DFT results

| Compound | Symmetry | System | Functional | Remark | Result | expt. |
|---|---|---|---|---|---|---|
| tetragonal UCuP₂ | #139 | - | DFT (PBEsol) | - | unit-cell parameter a 3.722 Å; unit-cell edge length c 18.19 Å | a = 3.803 Å (tabulated in-plane U-U distance) |
| tetragonal K₂MnCl₄Br₂ | #139 | (101) surface, 22.6 Å thin film | vdW-DF2 | doubtful: it includes the strain energy of another functional's geometry | surface energy 0.1 J m-2 | - |
| trigonal PdNiGe | #157 | Ga on the Ge site (next to 6 Ni and 3 Pd), sublattice concentration 1/9 | DFT-LDA | - | density of states within about 0.4 eV of the Fermi energy 0.371 states/eV per atom | - |
| monoclinic Pb₂CdO₂I₂ | #12 | - | r2SCAN+rVV10 | - | unit-cell parameter a 12.54 Å; lattice parameter b 4.020 Å; unit-cell edge length c 8.349 Å; density ρ 7.589 g/cm^3; average nearest-neighbor distance 2.462 Å; conventional unit cell angle β 122.3 deg | - |